Computed values

CrTi3ZrN5 (I4mm); DFT-r2SCAN; density of states within about 0.2 eV of the Fermi level: 0.352 states/eV per atom; spin polarisation near the Fermi level: -7.16 %; largest spin moment on one atom: 2.280 μB
(110) zinc telluride surface, d_slab = 8.7 Å; DFT-PBE; ionization energy: 5.2 eV; vs observed: ionisation energy 5.76 eV ((110) face)
Sn₂Ge₂SeS₂Te (Pm); DFT (LDA) (remark: doubtful: the gap is so narrow that the bands may be inverted); electron effective mass: 0.58 electron masses
BST50 (Fm3̄m); DFT (LDA) (remark: doubtful); hole mass (harmonic mean over directions): 1.097 m_e
GaInS₂ (R3m), 2D form, 3-layer stack; PBE+D3 (remark: doubtful); electron affinity: 5.1 eV
(110) lithium metasilicate surface (Cmc2₁), d_slab = 4.6 Å; DFT-r2SCAN; surface energy: 1.7 J/m²
rhombohedral lanthanum aluminate (R3̄c); DFT-r2SCAN; formation energy: -3.7 eV per atom; vs observed: formation enthalpy -3588 kJ/mol for La2Al2O6, or -3.7185 eV/atom (298 K)
strontium hexaboride (Pm3̄m), La_Sr, 1 out of 8; AM05 (remark: doubtful: it includes the strain energy of another functional's geometry); substitution energy: -1.1 eV
HfTi₂CN₂ (Immm); MACE-MPA-0 (machine-learned potential); formation energy: -1.5 eV per atom
HfZrO₄ (P4̄m2), In_Hf, 1 out of 4; DFT-PBEsol; calculated widest gap near the Fermi level: 3.897 eV; calculated gap between filled and empty levels: 0.000 eV
lead carbonate, (010) thin film, ≈8 Å thick, O → S substitution at the outermost O sites; DFT-PBEsol; mean distance to the nearest neighbour: 1.581 Å; height between the outermost atoms: 8.187 Å; distance from a replaced site to the nearest atom of the rest of the film: 1.706 Å
InAl3As4 (P-43m), Mg substituting for Al, 1 in 12; DFT-PBE (remark: doubtful); substitution energy: 0.6 eV
B₂NP (R3m); DFT-PBE; lattice constant a: 2.915 Å; lattice constant c: 14.48 Å
FeC₂N₂Te₂ (C2/m); rev-vdW-DF2; hole mass (harmonic mean over directions): 2.039 m_e
(112̄0) CuAl surface (P6̄m2), d_slab = 9.7 Å; DFT-PBEsol; density of states within about 0.2 eV of the Fermi level: 0.293 states/eV per atom
(001) Ru₂Mg₃ surface (P4₁32), d_slab = 3.5 Å; DFT-PBE; surface energy: 1.4 J/m²
titanium monoxide (Pm3̄m), N_O, 1 out of 12; DFT-PBE; density of states within about 0.4 eV of the Fermi level: 0.681 states/eV per atom
(100) AlGaSb₂ surface (P4̄m2), d_slab = 10.9 Å; DFT-PBEsol; surface energy: 0.6 J/m²
Ni₂CoTi₃GeSi₂ (Pm); MACE-MPA-0 (machine-learned potential); shear modulus (Hill average): 79.26 GPa; Young's modulus (Hill average): 206.6 GPa; highest zone-centre vibration of the computed cell: 401.0 cm⁻¹; energy of mixing from Ti3Co3GeSi2 and Ti3Ni3GeSi2 in the P-6 structure: -3.567 meV/atom
GeBi₂Te₄ (R3m), V_Te (q = 0) (next to 3 Bi), 28 atoms per supercell; rVV10; mean outward shift of the defect site's first shell of neighbours: -0.130 Å; largest shift of a host atom: 0.184 Å
Fe2Co3Ni3 (Pmmm), Pt substituting for Co (next to 2 Co, 4 Fe and 6 Ni), 16.7% Pt; DFT-PBEsol (remark: doubtful: the average over energy may be far from the value at the Fermi level itself, and can even change the other way); density of states within about 0.4 eV of the Fermi level: 0.873 states/eV per atom
Sn₂Ge₃Si₃ (Pm); DFT-r2SCAN; calculated gap between filled and empty levels: 0.050 eV
(100) magnesium orthostannate surface (Pbam), d_slab = 7.8 Å; DFT-HSE06; calculated band gap: 3.2 eV
(100) Pb₂SSe surface (P4/nmm), d_slab = 8.6 Å; DFT (LDA); electron affinity: 3.7 eV